Simulation summary

According to MACE-MPA-0 (machine-learned potential), yttrium diboride (YB2) (#65) has a volume of 11.9 Å³ per atom. In experiments on YB2 (P6/mmm), the volume is 11.98 Å³/atom (diffraction). According to PBE+D3(BJ), As (Cmce) has a density of states within about 0.4 eV of the Fermi energy of 0.125 states/eV per atom. According to PET-OMAD-S (machine-learned potential), Ag3NbTe2S2 (Cmm2) has a K_0 of 26 GPa. According to SevenNet-l3i5 (machine-learned potential), the (11-20) surface plane of BaPtSb (#187) (6.8 Å slab) has a surface energy γ of 0.52 J m-2. According to HSEsol, a 2D form of tetradymite-type Sb2SeTe2 (layer count 1) has an EA of 4.27 eV. According to r2SCAN, the (11-20) surface of AgAuIn2O4 (P-6m2) (4.9 Å film) has a calculated minimum direct band gap of 0.283 eV. According to rev-vdW-DF2, a 2D form of W2S3Se (#8) (2-layer-thick film) has a cleavage energy of 0.44 J m-2. At the PBE+D3 level, Bi substituting for Se in Zn2SSe (P-4m2) (under -0.8% of biaxial strain in the (001) plane, 1 in 8) (remark: doubtful: the moment doesn't fit the electron count, so bands are partly filled on this k-mesh) shows a net μ_spin per cell of 0.556 μB and a largest local magnetic moment (spin contribution) of 0.103 μB. At the LDA level, the (11-20) surface plane of In2CS (#156) (3.8 Å slab) shows a calculated band gap of 1.04 eV. At the PBE level, D03 Fe3Ga shows a calculated band gap of 0.00 eV. At the PBEsol level, Hg substituting for Al in Li3GaAl2O6 (C2/m) (1 in 6) shows a net μ_spin per cell of 1 μB and a largest local magnetic moment (spin contribution) of 0.219 μB. According to PBE+D3(BJ), a 2D form of Au2WS4 (#111) (2-layer-thick film) has a cleavage energy of 0.38 J m-2. According to r2SCAN, a neutral H interstitial in NiAs-type NiBi (P63/mmc) (32-atom cell, Ni-rich) has a defect formation energy of 0.54 eV. According to PET-OMat-S (machine-learned potential), the (001) surface plane of ZrSi2-type hafnium disilicide (3.6 Å slab) has a surface energy γ of 1.54 J m-2. At the HSE06@PBE level, a sheet of BiSbS3 (C2/m) (2 layers) shows a calculated minimum direct band gap of 1.441 eV. At the PBEsol level, Si3Ge3N8 (#5) shows a formation energy from the elements of -0.62 eV per atom. At the PET-OMat-S (machine-learned potential) level, LiCa4GaAs4 (#8) shows a volume of 24.6 Å³ per atom. According to PBEsol, the (10-10) surface plane of wurtzite aluminum nitride (#186) (13.5 Å slab) has an EA of 2.98 eV. In the lab, AlN (wurtzite, P63mc) shows an electron affinity of 1.9 eV (298 K). At the vdW-DF-cx level, ω-Zr (P6/mmm) shows a density of states within about 0.2 eV of the Fermi energy of 0.963 states/eV per atom. According to SCAN, neutral Te on the Ge site (site 1 of 2) in SnGeTe2 (#6) (relative to the pure elements, supercell of 24 atoms) (remark: doubtful: it includes the strain energy of another functional's geometry) has a defect formation energy of 0.92 eV. According to r2SCAN, the (11-20) surface of ferroelectric LiNbO3 (R3c) (5.1 Å film) has an EA of 2.94 eV. Experiment gives LiNbO3 (R3c) an electron affinity of 1.5 eV. According to SCAN, As-site Si in lithium hexafluoroarsenate (LiAsF6) (#148) (1 out of 4) has a calculated largest eigenvalue gap in the neighborhood of the Fermi level of 6.211 eV and a calculated energy gap between occupied and unoccupied states of 0.000 eV. At the optB86b-vdW level, the (11-20) surface plane of GaAlNP (#156) (3.5 Å slab) shows an EA of 3.22 eV. According to r2SCAN+D3(BJ), I substituting for Se (next to 3 Sn) in ZrSn3Se8 (P-3m1) (12.5% I) has a lattice constant a of 7.758 angstrom, a cell length c of 6.464 angstrom, a mean dopant–neighbour distance over the 3 closest atoms of 3.064 angstrom and a volume change per atom of 7.089 %. According to optB88-vdW, Ti3VWSi3 (#182) has a formation energy referenced to the P63/mcm phases of Ti3V2Si3 and Ti3W2Si3 of -13.77 meV atom⁻¹. According to revTPSS, Ge substituting for Si (site 1 of 8) in Ti2NbVSi8 (Pmm2) (6.25% Ge) has a density of states within about 0.4 eV of the Fermi energy of 0.432 states/eV per atom. At the HSE06@PBE level, a 2D form of B4N3P (#166) (5-layer-thick film) shows a calculated band gap of 3.74 eV. At the PBE level, the (001) surface plane of thallium(I) chloride (TlCl) (#225) (13.1 Å slab) shows a calculated minimum direct band gap of 3.042 eV. In experiments on bulk TlCl (Pm-3m), the smallest direct gap is 3.42 eV. According to MACE-MPA-0 (machine-learned potential), the (11-20) surface plane of aluminum oxide (Al2O3) (#148) (9.6 Å slab) has a surface energy γ of 1.59 J m-2. In experiments on Al2O3 (phase not stated), the mean surface energy is 0.905 J/m² (face). According to HSEsol, the (100) surface plane of Ga3PAsSb (#44) (8.1 Å slab) has a calculated minimum direct band gap of 1.415 eV. According to r2SCAN, the (001) surface plane of RhSn (#198) (5.1 Å slab) has an E_vac − E_F of 4.41 eV. At the PBEsol level, the (010) surface of MgZnO2 (Pmc21) (11.2 Å film) shows an EA of 3.44 eV.